Ag2MnO8V3 (P31c)
functional: PBE+U
average volume per atom: 13 Å3/atom

MoS2, atomically thin sheet
functional: PBE
average in-plane Young's modulus of the sheet: 124.6 N/m

CuBiF4 (R-3m), at 5 GPa
functional: PBE
remark: doubtful
electron effective mass: 1.02 m_0

B2 HfPt (Pm-3m)
functional: LDA
average volume per atom: 17 Å3/atom
expt.: volume = 16.85 Å³/atom (diffraction)